Simulation summary

| formula | space group | expt. | theory | remark | result |
|---|---|---|---|---|---|
| K3Ce2YSe6 | C2/m | - | r2SCAN+rVV10 | - | net moment 0.00 μB/atom |
| Tb2O2Te | I4/mmm | - | DFT (r2SCAN) | - | electron density of states mass 4.3 m_e; effective density of conduction states at 300 K 2.2e+20 per cm³; distance to the next conduction band 1.41 eV; hole mass 0.47 m_e; hole density of states mass 2.8 m_e; effective density of valence states at 300 K 1.1e+20 per cm³ |
| Al2GeO4 | Ama2 | - | DFT (r2SCAN) | - | bulk modulus 61 GPa |
| Dy4O4(BO3)Cl | P21/c | - | DFT (r2SCAN) | - | mean electron mass 4.90 m_e |
| Cs2RbCa2F7 | I4/mmm | - | DFT (r2SCAN) | - | energy above hull 7 meV/atom; cohesive energy 4.62 eV/atom; density 3.95 g/cm³ |
| PaH2Te | Pmmn | - | hybrid DFT (HSE06) | - | sizes of the largest moments within atomic spheres (Pa) 0.73 μB |
| Mg14TiVO16 | P4/mmm | - | r2SCAN+U | - | energy above hull 49 meV/atom; density 3.80 g/cm³ |
| β-MnNi | - | - | DFT (r2SCAN) | - | elastic constant (C11) 189 GPa; elastic constant (C12) 132 GPa; elastic constant (C44) 125 GPa |
| Rb2SrCdF6 | Fm-3m | - | DFT (r2SCAN) | - | electron density of states mass 0.52 m_e; effective density of conduction states at 300 K 9.5e+18 per cm³; distance to the next conduction band 3.20 eV; hole mass 1.8 m_e; hole density of states mass 14 m_e; effective density of valence states at 300 K 1.3e+21 per cm³ |
| LaCoSiN | P4/nmm | - | DFT (r2SCAN) | - | bulk modulus 157 GPa |
| Zn5Al2S8 | I-4m2 | - | hybrid DFT (HSE06) | - | calculated band gap 3.55 eV |
| ZrGe2 | Cmcm | - | DFT (r2SCAN) | - | elastic constant (C11) 210 GPa; elastic constant (C12) 67.9 GPa; elastic constant (C13) 83.8 GPa; elastic constant (C22) 178 GPa; elastic constant (C23) 65.3 GPa; elastic constant (C33) 241 GPa |
| Ca3NiIn3Si2 | P-62m | - | DFT (r2SCAN) | metallic, and in good metals electrons carry most of the heat | bulk over shear modulus 1.44; longitudinal sound speed 5.01 km/s; transverse sound speed 3.01 km/s; mean sound speed 3.32 km/s; Debye temperature 354 K; minimum lattice thermal conductivity 0.78 W/(m K) |
| LaYRhGe | Amm2 | - | DFT (r2SCAN) | - | field gradient Vzz (La) 21.2 ×10²¹ V/m²; field gradient's asymmetry (La) 0.05; quadrupole coupling size (La) 106 MHz; highest NQR line (La) 22.7 MHz; field gradient Vzz (Y) -1.83 ×10²¹ V/m²; field gradient's asymmetry (Y) 0.71 |
| ordered Ba0.5Sr0.5Si2O2N2 | P1 | - | DFT (r2SCAN) | - | hole mass (at 4° from [011]) 2.0 m_e; hole mass (along [01−1]) 3.4 m_e; hole mass (at 4° from the normal to the bc plane) 15 m_e |
| Sr3LaTi4O12 | Amm2 | - | r2SCAN+U | - | electrons per atom (filled shells, O 2p) 5.0; band centre from the Fermi level (filled shells, O 2p) -5.28 eV |
| Rb2SrCu3F12 | C2/m | - | DFT (r2SCAN) | - | electrons per atom (filled shells, Rb 4p) 6.0; band centre from the Fermi level (filled shells, Rb 4p) -8.84 eV; electrons per atom (filled shells, Cu 3d) 8.8; band centre from the Fermi level (filled shells, Cu 3d) -3.86 eV; electrons per atom (filled shells, F 2p) 5.7; band centre from the Fermi level (filled shells, F 2p) -3.64 eV |
| EuAlF6 | Fm-3m | - | DFT (r2SCAN) | - | net moment 0.75 μB/atom |
| NiIr | Pnma | - | DFT (r2SCAN) | - | site moments (Ni) 0.38 μB; site moments (Ir) 0.19 μB |
| CrP2O7 | P21/c | - | r2SCAN+U | - | electron mass (at 15° from [101]) 3.2 m_e; electron mass (along b) 11 m_e; electron mass (along [10−1]) 29 m_e |
| Zr4ZnSnC2 | P-6m2 | - | DFT (r2SCAN) | - | field gradient Vzz (Zn) -11.6 ×10²¹ V/m²; field gradient's asymmetry (Zn) 0.00; quadrupole coupling size (Zn) 34.2 MHz; highest NQR line (Zn) 10.2 MHz; field gradient Vzz (Sn) -32.3 ×10²¹ V/m²; field gradient's asymmetry (Sn) 0.00 |
| V6Mo5Sb | Immm | - | DFT (r2SCAN) | - | unscreened plasma energy of free electrons 3.21 eV; least unscreened plasma energy over polarisations 2.97 eV; lowest plasmon 22.50 eV; sunlight absorbed by an opaque piece 37 %; daylight through a 10 nm film 15 %; width of hyperbolic range 0.00 eV |
| ScRuSb | P-62m | - | DFT (r2SCAN) | - | mean Bader charge (Sc) 1.56 e; mean Bader charge (Ru) -0.80 e; mean Bader charge (Sb) -0.77 e |
| Sc8C3O4N | R-3m | - | DFT (r2SCAN) | - | unscreened plasma energy of free electrons 3.54 eV; least unscreened plasma energy over polarisations 3.39 eV; lowest plasmon 1.16 eV; width of clear window above plasmon 0.24 eV; sunlight absorbed by an opaque piece 66 %; daylight through a 10 nm film 55 % |
| Sc2Zn2Ga3 | Cmcm | - | DFT (r2SCAN) | - | volume 17.5 Å³/atom |
| CaPtAuAl5 | Imm2 | - | DFT (r2SCAN) | - | volume 18.5 Å³/atom |
| Pd2RhSb | F-43m | - | DFT (r2SCAN) | - | mean Bader basin volume (Pd) 15.3 Å³; mean Bader basin volume (Rh) 15.9 Å³; mean Bader basin volume (Sb) 16.9 Å³ |
| La4Mn6O19 | I23 | - | r2SCAN+U | - | electrons per atom (filled shells, La 5d) 1.1; band centre from the Fermi level (filled shells, La 5d) -2.57 eV; electrons per atom (filled shells, La 4f) 0.2; band centre from the Fermi level (filled shells, La 4f) -1.67 eV; electrons per atom (filled shells, Mn 3d) 4.8; band centre from the Fermi level (filled shells, Mn 3d) -3.82 eV |
| ErAu4 | I4/m | - | DFT (r2SCAN) | - | colour CIELAB (L*) 82; colour CIELAB (a*) -2; colour CIELAB (b*) 3; colour CIELAB (C*) 4 |
| Pd5Pt5Cu2 | C2/m | - | DFT (r2SCAN) | - | nearest neighbours (Pd–Pt) 2.69 Å; nearest neighbours (Pt–Pt) 2.69 Å; nearest neighbours (Pd–Cu) 2.70 Å; nearest neighbours (Pt–Cu) 2.70 Å |
| BiB3O6 | Pca21 | BiB3O6 (C2): band gap = 4.55 eV (single crystal) | hybrid DFT (HSE06) | - | calculated band gap 5.37 eV |
| RaZrN2 | P4/nmm | - | DFT (r2SCAN) | - | electron mass (in the ab plane) 0.23 m_e |